First-principles data

SrCr2O4 (space group Pnma) by r²SCAN+U → ΔE_f -2.62 eV atom⁻¹
Ti4Fe16AlSi11 (space group I4/mmm) by DFT-r2SCAN → ΔE_f -0.42 eV atom⁻¹
Ti3Mn3C (space group Fd-3m), ISPIN = 1 by DFT-r2SCAN → ρ 6.20 g cm⁻³, cohesive energy (E_coh) 4.71 eV atom⁻¹, electronic DOS g(E_F) 0.922 per eV per atom
Rb2HgO2 (space group I4/mmm) by DFT-r2SCAN → ΔE_f -1.16 eV atom⁻¹
ZrRu2O5 (space group Pmn2_1) by DFT-r2SCAN → ΔE_f -1.98 eV atom⁻¹
Ba3Nb3HO8 (space group C2/m) by DFT-r2SCAN → ρ 6.55 g cm⁻³, decomposition energy ΔE_d (compound minus competing phases) 68 meV per atom, cohesive energy (E_coh) 6.12 eV atom⁻¹, electronic DOS g(E_F) 0.30 per eV per atom
Cu6InP3 (space group Imm2) by r²SCAN+rVV10 → cell volume per atom 14.4 A^3/atom
NbAl12 (space group Im-3) by PBEsol+DMFT at 600 K with a fixed double counting, paramagnetic → DMFT gap in the paramagnetic phase 0.0 eV, correlation-induced mass enhancement calculated with DMFT 1.04, γ per formula unit (DMFT) 18.1 mJ/(mol K²), maximum DMFT instantaneous local moment √⟨m_z²⟩ 1.74 μB, maximum persistent local magnetic moment along one axis in the paramagnetic state (DMFT) 0.18 μB
TaVGe2 (space group C2/c) by DFT-r2SCAN → magnetization M 0.00 μ_B/atom
TiTaS6 (space group P-1), double counting: fixed, bands: pbesol, kelvin: 600 by PBEsol+DMFT at 600 K with a fixed double counting → magnetic-ion character at the poorer band edge in DMFT, set to 0 if gapless or if a wide band determines the gap 0.00 %
Tl2ZrO3 (space group P2_1/m), ISPIN = 1 by DFT-r2SCAN → ρ 8.38 g cm⁻³, cohesive energy (E_coh) 5.23 eV atom⁻¹
iron diboride (space group P2_1/m) by DFT-r2SCAN → cell volume per atom 7.5 A^3/atom; vs experiment: FeB2 (P6/mmm): volume = 8.12 Å³/atom (diffraction)
MnInF3 (space group P2_13) by r²SCANh → largest local moment 4.27 μB, saturation magnetization 0.00 T, energy of the lowest non-ferromagnetic order relative to the ferromagnetic state -15 meV per magnetic atom
Na10Ni7Al12O36 (space group C2/m) by DFT-r2SCAN → bulk elastic modulus 125 GPa
VRu3Si2 (space group P4/nmm) by DFT-r2SCAN → largest local moment 1.02 μB, saturation magnetization 0.00 T, absolute spin polarisation at the Fermi level 0.00 %, energy of the lowest non-ferromagnetic order relative to the ferromagnetic state -6 meV per magnetic atom
BaPt5In2 (space group C2/m) by DFT-r2SCAN → magnetization M 0.00 μ_B/atom